Q: What does r2SCAN meta-GGA give for a (0 0 1)-oriented surface of CLaNi [P42/mmc, no. 131] (no spin)?
A: The work function is 1.90 eV.

Q: What does r2SCAN meta-GGA give for HfN5Ti3 [C2/m, no. 12]?
A: The bulk modulus is 260 GPa.

Q: What does HSE06+D3 give for InS3Sm [Pnma, no. 62]?
A: The formation energy is -1.57 eV per atom.

Q: What does r2SCAN meta-GGA give for Bi3O11Os2Re [Pnnn, no. 48]?
A: The volume is 12.1 Å³ per atom.

Q: What does HSE06 hybrid DFT give for AlBiCdMgTe2 [P63mc, no. 186]?
A: The calculated band gap is 1.02 eV.

Task: estimate the PBEsol, with independent particles result for Th2Pt2Au2InSn [P-3m1] (gap: HSE06).
Answer: thickness for an optical density of 3 at 193 nm 47 nm, film's refractive index n at 193 nm 1.60 and film's extinction coefficient k at 193 nm 2.29

Q: What does r2SCAN meta-GGA give for AgCaLaSSe2 [Cmcm, no. 63]?
A: The density is 5.49 g/cm³, the energy above competing phases is 36 meV/atom and the cohesive energy is 4.62 eV/atom.

Q: What does r2SCAN meta-GGA give for rhombohedral GeTe?
A: The volume is 28.0 Å³ per atom.
When GeTe (Fm-3m) is measured, the volume is 27.16 Å³/atom (diffraction).

Task: estimate the r2SCAN meta-GGA result for BaMg2O7Si2 [Cmcm, no. 63].
Answer: formation energy -3.14 eV per atom

Q: What does r2SCAN meta-GGA give for Os7Pr23Tl4 [P63mc, no. 186]?
A: The density is 8.91 g/cm³, the energy above competing phases is 28 meV/atom and the states at Fermi level is 0.93 per eV per atom.

Task: estimate the r2SCAN meta-GGA result for a (11-24)-oriented surface of LaNiP [P63/mmc, no. 194] (no spin).
Answer: work function 3.04 eV

Q: What does HSE06 hybrid DFT give for SnTa2O6 [Cm]?
A: The calculated band gap is 3.51 eV.

Q: What does r2SCAN meta-GGA give for MgAl2SiAs4 [Cmcm]?
A: The shear modulus is 25 GPa and the Young's modulus is 67 GPa.

Q: What does r²SCAN with the gap of HSE06, with independent particles give for BCLi [P63/mmc, no. 194]?
A: The highest principal refractive index at 1550 nm is 3.29.

Task: estimate the r2SCAN meta-GGA result for BaSr2PN [P63/mmc].
Answer: volume 27.0 Å³ per atom

Q: What does r²SCAN+rVV10 give for Cu7Ge7Li22Te4 [R3m, no. 160]?
A: The formation energy is -0.54 eV per atom.